Q: What does MACE-MPA-0 (machine-learned potential) give for hexagonal ZrTi₅O₆ (P6̄2m, no. 189)?
A: The volume is 10.6 Å³/atom.

When unstrained Sn (I41/amd) is measured, the volume is 27.06 Å³/atom (298 K, diffraction).
Q: What does DFT-PBEsol give for β-Sn (I41/amd) (-3.6% uniaxial strain along [100])?
A: The volume is 26.8 Å³/atom.

Q: What does DFT-PBEsol give for orthorhombic Ru₂RhAg (Pmmm, no. 47)?
A: The volume is 14.2 Å³/atom.

Task: estimate the DFT-HSE06 result for tetragonal HfV₂CN₂ (I4mm, no. 107).
Answer: volume 9.9 Å³/atom

Task: estimate the HISS result for YAuS2 (P2/m).
Answer: volume 23.6 Å³/atom

Q: What does optPBE-vdW give for tetragonal CsRbBr₂F₂ (I4mm, no. 107) (at 1 GPa)?
A: The volume is 28.4 Å³/atom.

Q: What does MACE-MPA-0 (machine-learned potential) give for monoclinic InScO₂ (C2/m, no. 12)?
A: The volume is 15.9 Å³/atom.

Task: estimate the Stillinger-Weber (force field) result for Cd4HgSeTe4 (I-4m2).
Answer: volume 32.6 Å³/atom

Q: What does DFT-r2SCAN give for tetragonal Ti₃AuZn₂ (P4mm, no. 99)?
A: The volume is 15.9 Å³/atom.

In experiments on Pt3In (Pm-3m), the volume is 15.86 Å³/atom (diffraction).
Q: What does r²SCAN+SOC give for Cu3Au-type Pt₃In?
A: The volume is 16.2 Å³/atom.

Q: What does DFT-PBEsol give for TiTa5C3 (R3)?
A: The volume is 13.5 Å³/atom.

Q: What does SevenNet-l3i5 (machine-learned potential) give for monoclinic MnNiP₄ (P2/m, no. 10)?
A: The volume is 13.3 Å³/atom.

Task: estimate the DFT (LDA) result for rhombohedral ZrTiBSe (R3m, no. 160).
Answer: volume 15.2 Å³/atom

Task: estimate the DFT-HSE06 result for rhombohedral In₃Al₂N₂P₃ (R3m, no. 160) (+1.2% uniaxial strain along [1-100]).
Answer: volume 19.3 Å³/atom

Q: What does r²SCAN-L give for Pd3CuZn2 (P4/mmm)?
A: The volume is 14.0 Å³/atom.

In experiments on BaAu (Pnma), the volume is 32.83 Å³/atom (diffraction).
Task: estimate the DFT-r2SCAN result for hexagonal BaAu (P6₃/mmc, no. 194).
Answer: volume 41.6 Å³/atom

Q: What does DFT-r2SCAN give for rhombohedral Sc₄Au₃In (R3̄m, no. 166) (at 3 GPa)?
A: The volume is 19.5 Å³/atom.

Q: What does AM05 give for tetragonal CdCo₃Al₂ (P4/mmm, no. 123)?
A: The volume is 12.2 Å³/atom.

Q: What does DFT-HSE06 give for tetragonal MgCuZn₂ (I4/mmm, no. 139)?
A: The volume is 15.0 Å³/atom.

Q: What does DFT (LDA) give for monoclinic Au₂N₂C₂SO (Pm, no. 6) (remark: doubtful: it relaxed to a cell whose proportions differ from the given one's by over 8%)?
A: The volume is 16.0 Å³/atom.

Task: estimate the DFT-r2SCAN result for Pb2Sn2S3Se (R-3m) (-4.5% uniaxial strain along [0001]).
Answer: volume 25.9 Å³/atom

Task: estimate the DFT (LDA) result for trigonal Sn₂SSeTe₂ (P3m1, no. 156).
Answer: volume 25.5 Å³/atom

Task: estimate the OFR2 result for trigonal Ca₂PbSe₃ (P3̄m1, no. 164).
Answer: volume 26.5 Å³/atom

Q: What does DFT-r2SCAN give for orthorhombic Ta₃TiSi₈ (C222, no. 21)?
A: The volume is 14.3 Å³/atom.

Q: What does PET-OMat-S (machine-learned potential) give for orthorhombic MnAlSn (Pnma, no. 62) (-1.6% biaxial strain in the (001) plane)?
A: The volume is 15.7 Å³/atom.

Task: estimate the PET-OMat-S (machine-learned potential) result for hexagonal Ru₅Ni (P6̄m2, no. 187) (at 5 GPa).
Answer: volume 13.1 Å³/atom

Q: What does DFT-r2SCAN give for NbRuB (P-62m)?
A: The volume is 12.2 Å³/atom.

Task: estimate the DFT-PBEsol result for KLi2Bi (Pmmn).
Answer: volume 28.2 Å³/atom

Experimentally, KO (Cmce) has a volume of 19.10 Å³/atom (diffraction).
Task: estimate the HISS result for monoclinic KO (C2/m, no. 12).
Answer: volume 19.4 Å³/atom

Q: What does DFT-r2SCAN give for trigonal BaSr₂S₃ (P3̄m1, no. 164)?
A: The volume is 29.4 Å³/atom.

Task: estimate the DFT-r2SCAN result for trigonal GaAlSb₂ (P3m1, no. 156).
Answer: volume 29.2 Å³/atom

Task: estimate the DFT-r2SCAN result for rhombohedral SrCa₃Pt₆Cu₂ (R3m, no. 160).
Answer: volume 18.4 Å³/atom